* Cd6MgS7 (R3m): TASK computed E_g 2.83 eV
* Sb1 Sc1 (P6_3/mmc), at 2 GPa: HSE06 computed E_g 0.00 eV
* H2HgF4 (C2/m): r²SCAN computed E_g 3.07 eV
* PdPt2Bi2 (R-3m), -1% biaxial strain in the (0001) plane: PBEsol computed E_g 0.00 eV
* Y2Ni2GeSi (P-6m2), on the lattice of La2Ni2GeSi: HSE06 computed E_g 0.00 eV
* InGa3Al2P6 (Pmm2): HSE12 computed E_g 2.33 eV
* Cd1 Hg3 Te5 Zn1 (R3m): optB86b-vdW+U computed E_g 0.00 eV
* Hg3 S2 Te1 (P3m1): PBEsol+D3(BJ) computed E_g 0.00 eV
* Ga1 Ir4 Mg1 Zn2 (P4/mmm): optPBE-vdW computed E_g 0.00 eV
* K2 Sn1 Sr1 Te4 (I-42m), +1.5% uniaxial strain along [100]: HSE06 computed E_g 1.77 eV
* As3 Ga4 Sb1 (P-4m2), on the lattice of In4As3Sb: r²SCAN0 (remark: doubtful: the run may have ended in a false, metastable or unconverged electronic or spin state) computed E_g 0.64 eV [experimental value: GaAs0.75Sb0.25 (alloy, F-43m): band gap = 1.08 eV (film, 300 K, photoemission)]
* Cu3Sn (I4/mmm): HSE06 computed E_g 0.00 eV [experimental value: Cu3Sn (Cmcm): band gap = 0 eV (metallic, no gap)]